First-principles data

[r2SCAN] half-Heusler ScRhTe: volume = 20.6 Å³/atom
[r2SCAN] strontium iridium hydride (Sr2IrH5) in I4mm, #107: volume = 13.9 Å³/atom
[r2SCAN+rVV10] Rb4HgP2 in R-3m: volume = 39.1 Å³/atom
[r2SCAN] Bi2O2BrCl3 in Cm, #8: volume = 22.9 Å³/atom
[r2SCAN+rVV10] cubic K3Sb in Fm-3m: volume = 36.8 Å³/atom [expt.: volume = 38.29 Å³/atom (diffraction)]
[r2SCAN] SrBi intermetallic in Cmcm, #63: volume = 37.2 Å³/atom
[HSE06] barium lead fluoride (BaPbF4) in P4/mmm, #123: volume = 18.7 Å³/atom
[r2SCAN+rVV10] AgTaO3 (silver tantalate) in Pm-3m, #221: volume = 12.3 Å³/atom [expt.: AgTaO3 (R3c): volume = 12.10 Å³/atom (diffraction)]